Computed values

Crystal  Symmetry  System  Functional  Result  experiment
Sc₃Cd₂In intermetallic  P4/mmm, no. 123  +2.4% (100) biaxial strain  LAK  density of states within about 0.2 eV of the Fermi level 0.807 states/eV per atom  -
Ga₂TeS  P4/mmm, no. 123  using the Al₂TeS cell parameters  WC  density of states within about 0.2 eV of the Fermi level 0.342 states/eV per atom; mean Fermi velocity 8.780 10⁵ m/s  -
Ir₇Ge (iridium germanide)  Fm3̄m, no. 225  -  LAK  density of states within about 0.2 eV of the Fermi level 0.636 states/eV per atom  -
LuNi₃Si₂ (lutetium nickel silicide)  P6/mmm, no. 191  -  vdW-DF-cx  density of states within about 0.2 eV of the Fermi level 0.675 states/eV per atom  -
Ti₅In₄Ga intermetallic  P4/mmm, no. 123  +3% axial strain in the [110] direction  r2SCAN meta-GGA  density of states within about 0.2 eV of the Fermi level 0.736 states/eV per atom; energy relative to the unstrained cell 5.927 meV/atom; uniaxial stress, positive in tension 3.662 GPa  -
NdTe3  Cmcm  -  r2SCAN+SOC  density of states within about 0.2 eV of the Fermi level 0.312 states/eV per atom; largest spin moment on one atom 2.741 μB; largest orbital moment on one atom, in size 0.579 μB  -
Ti₂Co₄Al₃ intermetallic  P3̄m1, no. 164  -  DFT (PBEsol)  density of states within about 0.2 eV of the Fermi level 0.617 states/eV per atom; spin polarisation near the Fermi level 36.97 %; shear modulus (Hill average) 52.71 GPa; Young's modulus (Hill average) 143.8 GPa; elastic constant C11 312.5 GPa; elastic constant C12 140.6 GPa  -
Ta₃PdPt₂ intermetallic  P4/mmm, no. 123  -  SOGGA11  density of states within about 0.2 eV of the Fermi level 0.657 states/eV per atom  -
Hf₅MoCo₄ intermetallic  P4/mmm, no. 123  shear strain of +3% between the [100] and [001] directions  r2SCAN meta-GGA  density of states within about 0.2 eV of the Fermi level 0.574 states/eV per atom; spin polarisation near the Fermi level 31.18 %; largest spin moment on one atom 1.413 μB; energy relative to the unstrained cell 3.475 meV/atom; shear stress 2.234 GPa  -
PdFe₄ intermetallic  C2/m, no. 12  -  r2SCAN meta-GGA  density of states within about 0.2 eV of the Fermi level 0.544 states/eV per atom; spin polarisation near the Fermi level -55.91 %; largest spin moment on one atom 2.901 μB  -
BaZrPd₂Sb₂ (barium zirconium palladium antimonide)  P3̄m1, no. 164  (0001) in-plane biaxial strain of +3%, no out-of-plane cell relaxation  DFT-LDA  density of states within about 0.2 eV of the Fermi level 0.503 states/eV per atom  -
CuAl₂ intermetallic  I4/mmm, no. 139  -  HISS  density of states within about 0.2 eV of the Fermi level 0.288 states/eV per atom; mean Fermi velocity 13.79 10⁵ m/s; shear modulus (Hill average) 20.34 GPa; Young's modulus (Hill average) 57.25 GPa; Poisson's ratio (Hill average) 0.407  CuAl2 (I4/mcm): shear modulus 41.4 GPa (4.2 K, ultrasonic pulse-echo), Young's modulus 103 GPa, Poisson's ratio 0.34